Simulation summary

α-Na2B4O7 by r²SCAN+rVV10 => calculated Eg 5.1 eV
Rb2In2Te6O16 (P-1, no. 2), geometry optimized with r2SCAN by CAM-B3LYP => calculated Eg 7.3 eV
antifluorite Li2Se by SCAN => calculated Eg 3.5 eV
SnP2S6 (R3, no. 146), r2SCAN+rVV10 optimized structure by QSGW => calculated Eg 2.9 eV [observed: band gap 2.3 eV (layered rhombohedral R3, single crystal, UV-Vis-NIR transmission)]
rock-salt CsF (Fm-3m) by revPBE => calculated Eg 5.3 eV [observed: band gap 9.9 eV]
Bi2I4O13 (P212121, no. 19), geometry optimized with r2SCAN by r²SCANh => calculated Eg 4.3 eV
W2BiErO9 (Pnma, no. 62), geometry optimized with r2SCAN by r²SCANh (remark: 4f levels left out) => calculated Eg 4.0 eV
A15 V3Sn (Pm-3n) by r²SCAN0 => calculated Eg 0.6 eV [observed: band gap 0 eV (A15, a metal, no gap)]
tetragonal Pb2CsBr5 by r²SCANh => calculated Eg 4.0 eV [observed: optical gap 3.26 eV (tetragonal, powder, UV-visible absorption spectroscopy)]
BaGd2ZnO5 (Pnma) by HSE06+D3 => calculated Eg 4.6 eV
diamond cubic Si, geometry optimized with r2SCAN by DD-r²SCANH => calculated Eg 1.1 eV [observed: band gap 1.11 eV (300 K)]
beta-RuP4 (P-1) by DFT (LDA) => calculated Eg 1.1 eV [observed: band gap 0.64 eV (h, triclinic, powder, 400 to 550 K, thermal gap, twice the resistivity activation energy, resistivity vs temperature)]
FeNdO3 (Pnma, no. 62) by optB88-vdW (remark: 4f levels left out) => calculated Eg 0.6 eV [observed: optical gap 2.06 eV (orthorhombic)]
Li2O (Fm-3m, no. 225) by RPBE => calculated Eg 5.0 eV [observed: band gap 8.0 eV]
ZnTmCsTe3 (Cmcm, no. 63) by PBE0 (remark: 4f levels left out) => calculated Eg 2.8 eV
zinc blende ZnTe, r2SCAN+rVV10 optimized structure by PBE0 => calculated Eg 2.9 eV [observed: band gap 2.26 eV (bulk)]